Computed values

Q: What does r2SCAN give for CaSiTeO6 [P312]?
A: The modulus of elasticity in shear is 71 GPa and the Young's modulus E is 180 GPa.

Q: What does HSE06 give for SnTa2O6 [C2/c]?
A: The calculated smallest direct gap is 3.09 eV and the bandgap calculated with spin–orbit coupling (SOC) is 3.03 eV.

Task: estimate the r2SCAN+U result for Na2CuTiO4 [P-1] (remark: without LO-TO splitting).
Answer: highest Γ-point phonon frequency 656 cm-1

Task: estimate the r2SCAN result for K2LiAsO4 [P2_1/c] (temperature: 300).
Answer: lattice thermal conductivity κ_L in the c direction at 300 K from the phonon BTE with the r2SCAN functional 0.72 W/m-K

Task: estimate the r2SCAN result for V4Re3Os [Im-3m].
Answer: line resistivity at 8 nm linewidth and 300 K (square cross-section, r2SCAN) 30.9 μΩ-cm

Task: estimate the r2SCAN result for RaPbO3 [Pm-3m].
Answer: formation energy per atom -1.84 eV atom⁻¹

Q: What does r2SCAN+rVV10 give for CdSb2 [P2_1/c]?
A: The density ρ is 5.58 g/cm³, the energy relative to competing phases is 30 meV per atom and the atomization energy per atom is 2.31 eV atom⁻¹.

Task: estimate the r2SCAN result for HgZnSeS [I212121].
Answer: calculated smallest direct gap 0.71 eV

Task: estimate the HSE06 result for CoAl5(BO3)6 [P-1] (temperature: 300).
Answer: HSE06 BTE lattice thermal conductivity κ_L in the best-conducting direction at 300 K 34.97 W/m-K, average lattice thermal conductivity without isotope scattering at 300 K from the Boltzmann transport equation using HSE06 33.48 W/m-K, fraction of the scattering of heat-carrying phonons arising from four-phonon (4ph) processes in an HSE06 Boltzmann transport calculation at 300 K 2.2 %, cutoff MFP giving half of the total lattice thermal conductivity at 300 K by the BTE with the HSE06 hybrid functional 53.4 nm, BTE-calculated a-axis lattice thermal conductivity κ_L at T = 300 K at the HSE06 level 34.58 W/m-K and HSE06-BTE κ_l ∥ b at 300 K 34.95 W/m-K

Q: What does r2SCAN give for Ca7Si16O39 [R-3]?
A: The modulus of elasticity in shear is 27 GPa and the Young's modulus E is 66 GPa.

Task: estimate the r2SCAN result for LiAlGe [F-43m].
Answer: density ρ 3.33 g/cm³, energy relative to competing phases -153 meV per atom and atomization energy per atom 3.37 eV atom⁻¹

Q: What does HSE06 with spin-orbit coupling give for GeTe [Cmc21]?
A: The calculated bandgap energy is 0.90 eV.
Measurements on GeTe (distorted rock salt, R3m) find a band gap of 0.6 eV.

Q: What does r2SCAN give for CsRh5S8 [C2/m] (ISPIN = 1)?
A: The cell volume per atom is 19.1 Å³/atom.

Task: estimate the r2SCAN+U result for RbCrTiV2O8 [Cm].
Answer: bulk modulus K 154 GPa

Q: What does r2SCAN give for K6O [I4/mmm]?
A: The width of the hyperbolic energy window is 0.00 eV, the CIELAB chroma C*_ab is 18, the perceptual lightness L* is 83, the CIELAB a* is 2, the color coordinate b* is 18 and the minimum ħω_p over polarizations is 2.55 eV.

Q: What does r2SCAN give for SrLa5BiS7 [P1]?
A: The formation energy per atom is -2.29 eV atom⁻¹.